defect chalcopyrite zinc indium telluride
functional: DFT (r2SCAN)
Eg^dir (r2SCAN starting bands): 1.36 eV
observed: smallest direct gap 1.87 eV (reflectivity)

MoAsTe (space group P63/mmc)
functional: DFT (r2SCAN)
Eg^dir (r2SCAN starting bands): 0.80 eV

monoclinic NaSbS2 (space group C2/c)
functional: DFT (r2SCAN)
Eg^dir (r2SCAN starting bands): 1.33 eV
observed: NaSbS2 (alloy, Fm-3m): smallest direct gap 2.0 eV (film, optical absorption)

cesium sodium selenide (CsNaSe) (space group #129)
functional: DFT (r2SCAN)
Eg^dir (r2SCAN starting bands): 2.92 eV

alpha-HgI2 (space group P42/nmc)
functional: DFT (r2SCAN)
Eg^dir (r2SCAN starting bands): 1.50 eV
observed: band gap 2.13 eV (300 K)

MoSI (space group F-43m)
functional: DFT (r2SCAN)
Eg^dir (r2SCAN starting bands): 1.21 eV

Na3Al2As3 (space group Pmmn)
functional: DFT (r2SCAN)
Eg^dir (r2SCAN starting bands): 0.80 eV